| formula | symmetry | case | functional | cell volume per atom [Å³/atom] | expt. |
|---|---|---|---|---|---|
| Fe3Co2Ni | P-3m1 | +0.75% biaxial strain in the (0001) plane | PBEsol | 11.1 | - |
| CuPt-ordered InGaP2 | R3m | - | MACE-MPA-0 (machine-learned potential) | 23.9 | - |
| Hg2NI | R3m | at 2 GPa | r²SCAN | 25.1 | - |
| K3ZnH5 | I4/mcm | - | PET-MAD-S 1.6 (machine-learned potential) | 17.1 | volume 17.83 Å³/atom (diffraction) |
| Mo3ReS8 | Imm2 | at 2 GPa | PBE+D3(BJ) | 16.6 | - |
| BaSc2ZrO6 | P4/mmm | - | rigid-ion Morse (force field) | 13.2 | - |
| rhombohedral ScAlO3 | R32 | - | PBE | 10.3 | ScAlO3 (Pnma): volume 9.30 Å³/atom (293 K, diffraction) |
| orthorhombic SnSiO4 | Cmmm | -1.2% equibiaxial strain in (010) | RPBE | 10.3 | - |